DFT-HSE06 gives trigonal ordered Ga0.75Al0.25P (P3m1) (at the lattice parameters of Ga3AlAs4) a computed band-gap energy of 1.87 eV.
r²SCAN+D3(BJ) gives rhombohedral ordered AlAs0.2Sb0.8 (R3m) (under 6 GPa pressure) a computed band-gap energy of 1.08 eV.
r²SCAN+rVV10 gives TaS2 (R-3m) (-1.6% biaxial strain in the (0001) plane) a computed band-gap energy of 0.00 eV.
MS-PBEl gives hexagonal Ba3SrGa4Si4 (P-6m2) (-2.25% [0001] uniaxial strain) a computed band-gap energy of 0.00 eV.
DFT (LDA) gives tetragonal W2IrRh (P4/mmm) a computed band-gap energy of 0.00 eV.
BLYP predicts that rhombohedral PtSn3S8 (R-3m) has a computed band-gap energy of 0.92 eV.
DFT-HSE06 predicts that orthorhombic CsKAgF5 (Pmmm) (remark: doubtful: it relaxed to a cell whose proportions differ from the given one's by over 8%) has a computed band-gap energy of 1.67 eV.
When Al0.75Ga0.25N (alloy, wurtzite, P63mc) is measured, the band gap is 5.25 eV (film, 300 K, deep-UV photoluminescence). r²SCAN-L gives GaAl3N4 (Amm2) (+2% uniaxial strain along [100], other dimensions held) a computed band-gap energy of 3.47 eV.
optB88-vdW gives tetragonal Mg2YZn3 (P4/mmm) a computed band-gap energy of 0.00 eV.
DFT-PBEsol predicts that tetragonal Ba2TaO4 (I4/mmm) (under 6 GPa pressure) has a computed band-gap energy of 0.00 eV.
BEEF-vdW gives W2IrNi (Pmm2) (+1.5% uniaxial strain along [100]) a computed band-gap energy of 0.00 eV.
DFT (LDA) gives tetragonal TaRu2Al3 (P4mm) a computed band-gap energy of 0.00 eV.
DFT (LDA) gives tetragonal Ba3Tl2O6 (I4/mmm) a computed band-gap energy of 0.00 eV.
DFT-HSE06 gives orthorhombic B3As2Sb (Imm2) ([010] axis strained by +3%, remaining dimensions unchanged) a computed band-gap energy of 1.29 eV.
DFT-r2SCAN gives tetragonal BaCuAlSi2 (I-4m2) a computed band-gap energy of 0.00 eV.
HSEsol gives tetragonal CSi11 (P-4m2) a computed band-gap energy of 0.37 eV.
In experiments on PtNiSi (P-62m), the band gap is 0 eV (metallic, no gap). WC predicts that PtNiSi (P3m1) has a computed band-gap energy of 0.00 eV.
HISS predicts that hexagonal Nb4B2SnAs (P-6m2) has a computed band-gap energy of 0.00 eV.
In experiments on ZnSnAs2 (I-42d) at ambient pressure, the band gap is 0.73 eV. DFT-HSE06 predicts that chalcopyrite ZnSnAs2 (under 2 GPa pressure) has a computed band-gap energy of 0.83 eV.
DD-r²SCANH predicts that LaPbO2Cl (I4mm) has a computed band-gap energy of 4.93 eV.
As measured, Cu2ZnSnSe4 (I-4) has a band gap of 1.0 eV. DFT-HSE06 gives kesterite Cu2ZnSnSe4 (I-4) a computed band-gap energy of 0.87 eV.
HSE12s predicts that rhombohedral V2ZnN (R-3m) (at the lattice parameters of Ti2ZnN) has a computed band-gap energy of 0.00 eV.
rev-vdW-DF2 gives tetragonal Ca3GaN3 (P4/mmm) a computed band-gap energy of 0.00 eV.
MN15 predicts that rhombohedral NaAgYInI6 (R3) has a computed band-gap energy of 4.71 eV.
DFT-HSE06 gives triclinic LuBr2Cl (P1) a computed band-gap energy of 5.38 eV.
Measurements on unstrained HfSe2 (P-3m1) find a band gap of 1.1 eV. HSE06+D3 gives rhombohedral HfSe2 (R-3m) (+3% biaxial strain parallel to (0001), zero out-of-plane strain) (remark: doubtful: two programs disagree under rev-vdW-DF2) a computed band-gap energy of 1.48 eV.
TASK gives monoclinic Mg4BiPN6 (Cm) a computed band-gap energy of 2.07 eV.
DFT-HSE06 predicts that orthorhombic Rb3NaLiI5 (Imm2) has a computed band-gap energy of 4.45 eV.
rev-vdW-DF2 gives cubic ZrZn2Ga (Fm-3m) a computed band-gap energy of 0.00 eV.
DFT (LDA) predicts that orthorhombic SiPb (Ibam) (at the lattice parameters of SiSn) has a computed band-gap energy of 0.00 eV.
PBEsol+SOC predicts that TiRhSi (P63/mmc) has a computed band-gap energy of 0.00 eV.
HSEsol predicts that monoclinic VAu5 (P2/m) ((001) plane strained biaxially by -0.75%) has a computed band-gap energy of 0.00 eV.